the (0 0 1) CrCuAl surface in P4/nmm (thickness t = 8.4 Å) was studied in r²SCAN, where its mean nearest-neighbour (NN) spacing equals 2.437 Å, its separation of the film's two opposite outermost atomic planes equals 7.063 Å and its min. internuclear distance equals 2.355 Å.
SrMgSn in Pnma was studied in PBEsol, where its volume equals 28.7 Å³ per atom. As measured, SrMgSn (Pnma) has a volume of 29.35 Å³/atom (diffraction).
A neutral V vacancy in V3FeGaSe8 in R3m (26-atom cell) was studied in r²SCAN, where its average nearest-neighbor outward relaxation at the defect site equals -0.004 Å.
Zr3MoSi2 in Pmc21 was studied in HISS, where its near-Fermi-level density of states (DOS, window half-width ≈ 0.4 eV) equals 0.478 states/eV per atom.
the (1 0 0) U2W surface in I4/mmm (thickness t = 6.8 Å) was studied in PBEsol, where its electron work function equals 3.64 eV.
Within rev-vdW-DF2, ordered MoS0.5Te1.5 in P3m1 is found to have an a of 3.439 Å and a lattice parameter c of 13.62 Å.
The (11-20) surface of CsClF6 in R-3 (11.8 Å film) was studied in r²SCAN, where its CBM depth below vacuum equals 4.59 eV.
Within MACE-MPA-0 (machine-learned potential), Hf5Ru4Zn in P4/mmm is found to have a min. optical phonon freq. at Γ (imag. as negative) of 41.65 cm^-1.
the (11-20) Pb4SSe2Te surface in R3m (thickness t = 8.7 Å) was studied in r²SCAN, where its CBM depth below vacuum equals 3.37 eV.
Fe9PtPd2 in P-3m1 was studied in PBEsol, where its a equals 5.182 Å, its lattice parameter c equals 6.368 Å, its density ρ equals 10.21 g/cc, its mean nearest-neighbour (NN) spacing equals 2.589 Å and its min. internuclear distance equals 2.588 Å.
Re on the Ge site (Re_Ge) (site 2 of 3) in IrGe4 in P3121 (1-in-24 replacement) was studied in PET-OMat-S (machine-learned potential), where its energy of substitution equals 1.97 eV.
Within r²SCAN, the (100) surface of TiCo5 in Cmmm (7.0 Å film) (remark: doubtful) is found to have a near-Fermi-level density of states (DOS, window half-width ≈ 0.2 eV) of 0.767 states/eV per atom, a spin polarization near the Fermi level of -40.83 % and a max. atomic spin moment ms of 1.947 μB.
Pt substituting for Fe (next to 8 Fe) in Fe3Ge in Fm-3m (16.7% Pt) was studied in PBEsol, where its near-Fermi-level density of states (DOS, window half-width ≈ 0.4 eV) equals 0.805 states/eV per atom, its spin polarization near the Fermi level equals -27.80 %, its net spin magnetic moment per cell equals 11.05 μB and its max. atomic spin moment ms equals 2.346 μB.
Within r²SCAN, a neutral missing Cs atom (v_Cs) in Cs2MgI4 in I4/mmm (35-site supercell) is found to have an average nearest-neighbor outward relaxation at the defect site of 0.066 Å and a largest host-atom relaxation distance of 0.202 Å.
Within PET-OMat-S (machine-learned potential), Cd on the Ag site (Cd_Ag) in silver monochloride (AgCl) in P42/mnm (1-in-16 replacement) is found to have an energy of substitution of -0.21 eV.
Within BEEF-vdW, Fe3Co4Ni5 in P2/m is found to have a near-Fermi-level density of states (DOS, window half-width ≈ 0.4 eV) of 0.819 states/eV per atom, a spin polarization near the Fermi level of -53.80 % and a max. atomic spin moment ms of 2.714 μB.